Calculated properties

* Ti3AlC4 (Pm-3m): r2SCAN cell volume per atom 10.0 A^3/atom
* Mn3Pt7 (Cmmm): r2SCAN bulk elastic modulus 213 GPa
* MgNi2O4 (I4_1/amd): r2SCAN+U magnetic moment 0.29 Bohr magnetons per atom
* Mn2Fe3Ga3 (C2/m): r2SCAN density 7.69 g cm⁻³, energy of cohesion 3.73 eV atom⁻¹, DOS(EF) 0.387 per eV per atom
* Al2SnTe (I-42d): r2SCAN+rVV10 cell volume per atom 30.0 A^3/atom
* AsIn4P3 (I-42m): r2SCAN cell volume per atom 26.4 A^3/atom
* IrGa2 (Cmcm): r2SCAN G 84 GPa, Young's modulus of elasticity 218 GPa
* AlOF (Pnma): r2SCAN bulk elastic modulus 104 GPa
* CuFeO3 (P2_12_12_1): r2SCAN+U+rVV10 maximum local magnetic moment 3.79 Bohr magnetons, Js 0.00 T, energy change from FM to the most stable non-FM ordering -129 meV per magnetic atom
* BaBiKO4 (P4/nmm): AFQMC on the volume (with the RPA's size correction) AFQMC atomic volume 17.31 A^3/atom, AFQMC volume correction -0.5 %, auxiliary-field QMC bulk modulus B 65.2 GPa
* CO2Sc3 (Immm): the RPA on formation and cohesion (on r2SCAN's orbitals) E_coh (RPA) 6.49 eV atom⁻¹, RPA energy of formation ΔEf -2.52 eV atom⁻¹
* HfCuGa (P63/mmc): r2SCAN bulk elastic modulus 141 GPa
* Lu6Ni2Sn (Immm): r2SCAN density 10.10 g cm⁻³, energy above the lowest-energy combination of other phases 21 meV per atom, energy of cohesion 4.68 eV atom⁻¹, DOS(EF) 0.67 per eV per atom
* Fe13Ga3 (Pm-3m): r2SCAN heat of formation -0.08 eV atom⁻¹
* rock-salt hafnium carbide (Fm-3m): r2SCAN density 12.66 g cm⁻³, energy above the lowest-energy combination of other phases -79 meV per atom, energy of cohesion 8.12 eV atom⁻¹, DOS(EF) 0.11 per eV per atom; vs expt.: density = 12.76 g/cm³ (cubic, theoretical density), cohesive energy = 1510 kJ/mol (B1)
* SSiTe (P2_1/c): r2SCAN cell volume per atom 31.3 A^3/atom
* HgO6PdSe (P-31c): r2SCAN+rVV10 G 41 GPa, Young's modulus of elasticity 112 GPa
* Ho5O12Re2 (C2/m): r2SCAN (remark: 4f moments left out; the magnetic order is undecided) maximum local magnetic moment 0.23 Bohr magnetons, Js 0.05 T, energy change from FM to the most stable non-FM ordering -3.6 meV per magnetic atom
* AlCa2CrO5 (Ima2): derived from the RPA on the spins' coupling (on r2SCAN+U's orbitals) unsigned energy separation between parallel spin alignment and the most energetically favourable other spin arrangement (RPA) 85 meV per magnetic atom
* CsGa2 (P2_1/m), (001)-oriented surface: r2SCAN+rVV10 work function Φ 1.81 eV
* CsCl-type LiTl: r2SCAN cell volume per atom 20.5 A^3/atom; vs expt.: volume = 20.27 Å³/atom (diffraction)
* spinel zinc gallate: r2SCAN+rVV10 magnetic moment 0.00 Bohr magnetons per atom
* GaInMgSe4 (I-4): HSE06 theoretical band gap 2.52 eV
* Cd5Se4Te (P3m1), (11-20)-oriented surface: r2SCAN E_vac − E_VBM 5.73 eV